Within HSE, SrTiO3 (I4/mcm) (on the lattice of SrZrO3) is found to have a calculated smallest valence-to-conduction band gap at the same k-point of 2.853 eV. In experiments on unstrained SrTiO3 (perovskite, I4/mcm), the band gap is 3.26 eV (single crystal, 3 K, optical absorption).
Within r²SCAN, tetragonal Li2MgZrO4 (I-4m2) (uniaxial strain ε = +0.8% along [001]) is found to have a calculated smallest valence-to-conduction band gap at the same k-point of 3.882 eV.
Within PBEsol+D3(BJ), trigonal MgCdSSe (P3m1) is found to have a calculated smallest valence-to-conduction band gap at the same k-point of 1.248 eV.
Within r²SCAN, trigonal Ga2InP3 (P3m1) ((0001) plane strained biaxially by -0.75%) is found to have a calculated smallest valence-to-conduction band gap at the same k-point of 1.444 eV.
Within GGA-PBEsol, cubic ZrO2 (Fm-3m) (at 16 GPa) is found to have a calculated smallest valence-to-conduction band gap at the same k-point of 3.969 eV. Experimentally, ZrO2 (monoclinic, P21/c) at ambient pressure has a smallest direct gap of 5.3 eV (electron energy loss spectroscopy).
Within HSE06@PBE, orthorhombic Ba2BiNbO6 (Pmm2) is found to have a calculated smallest valence-to-conduction band gap at the same k-point of 3.368 eV. In the lab, Ba2BiNbO6 (double perovskite, R-3) shows a smallest direct gap of 3.24 eV (film, UV-vis transmission and reflection).
cubic PbTiO3 (Pm-3m) was studied in HSE, where its calculated smallest valence-to-conduction band gap at the same k-point equals 2.771 eV.
K4ZnP2 (R-3m) (+4.5% biaxial strain in the (0001) plane, other dimensions held) was studied in B3LYP, where its calculated smallest valence-to-conduction band gap at the same k-point equals 1.965 eV.
K5AgS3 (P-62m) (+1.5% biaxial strain in the (0001) plane) was studied in GGA-PBE, where its calculated smallest valence-to-conduction band gap at the same k-point equals 1.206 eV.
Within PBE0@PBE, monoclinic Li2TaNbO6 (C2) (uniaxial strain ε = +3% along [001]) is found to have a calculated smallest valence-to-conduction band gap at the same k-point of 6.718 eV.
WO3 (Pm-3m) was studied in GGA-PBEsol, where its calculated smallest valence-to-conduction band gap at the same k-point equals 1.579 eV. Experimentally, WO3 (P21/c) has a smallest direct gap of 3.5 eV (direct optical gap, photoelectrochemical).
Within GGA-PBE, CuPt-ordered GaAlAs2 ((0001) plane strained biaxially by +2.4%) is found to have a calculated smallest valence-to-conduction band gap at the same k-point of 0.228 eV.
orthorhombic GeSi3O8 (Immm) ((010) plane strained biaxially by +3%) was studied in GW (G0W0@PBE), where its calculated smallest valence-to-conduction band gap at the same k-point equals 5.462 eV.
Within GGA-PBEsol, cubic K2Se (Fm-3m) (at the lattice parameters of Rb2Se) is found to have a calculated smallest valence-to-conduction band gap at the same k-point of 1.911 eV.
Within HSE, PbSi5N8 (Pm) is found to have a calculated smallest valence-to-conduction band gap at the same k-point of 2.922 eV.
trigonal Ga2AlP2As (P3m1) was studied in B3LYP, where its calculated smallest valence-to-conduction band gap at the same k-point equals 2.424 eV.